Computed values

When CaCo2O4 (space group Pnma) is calculated with DFT-r2SCAN, the V/N is 9.3 Å³/atom.

When B8C4Sc2Ti2V3W5 (space group Amm2, #38) is calculated with DFT-PBEsol, the V/N is 10.3 Å³/atom.

We ran DFT-r2SCAN on c-hafnia and found that its V/N is 10.8 Å³/atom. Experimentally, it has a volume of 11.15 Å³/atom (diffraction).

We ran DFT-r2SCAN on zirconium trihydride (ZrH3) (space group Pm-3n, #223) and found that its V/N is 7.1 Å³/atom.

When O6TeW (space group R-3, #148) is calculated with r²SCAN+rVV10, the V/N is 11.9 Å³/atom.

We ran r²SCAN+rVV10 on Al2Si3C4O (space group Cmc21) and found that its V/N is 10.6 Å³/atom.

When cubic boron nitride is calculated with r²SCAN+rVV10, the V/N is 5.9 Å³/atom. Experiment gives it a volume of 5.91 Å³/atom (diffraction).

We ran BEEF-vdW on Sc6Al2O (scandium aluminum oxide) (space group Fm-3m, #225) and found that its V/N is 19.2 Å³/atom.

We ran r²SCAN+rVV10 on aluminum nitride (AlN) and found that its V/N is 10.3 Å³/atom. Experimentally, it has a volume of 10.43 Å³/atom (diffraction).

When SrAg2F8 (strontium silver fluoride) (space group I422, #97) is calculated with DFT-r2SCAN, the V/N is 15.9 Å³/atom.

We ran DFT-r2SCAN on Y2ScAlO6 (space group P42) and found that its V/N is 11.3 Å³/atom.

We ran DFT (LDA) on CNb2S MAX phase and found that its V/N is 13.2 Å³/atom.

We ran DFT-r2SCAN on Ti9Zn3Ga2C4 (titanium zinc gallium carbide) (space group P-6m2, #187) and found that its V/N is 14.0 Å³/atom.

We ran DFT-r2SCAN on KZr2N3 (space group P-3m1) and found that its V/N is 14.2 Å³/atom.

When Zr2Ta2GaB6 (zirconium tantalum gallium boride) (space group P3m1, #156) is calculated with DFT-r2SCAN, the V/N is 11.3 Å³/atom.

When Ti6Ga3N2 (titanium gallium nitride) (space group P63/mcm, #193) is calculated with DFT-r2SCAN, the V/N is 14.3 Å³/atom.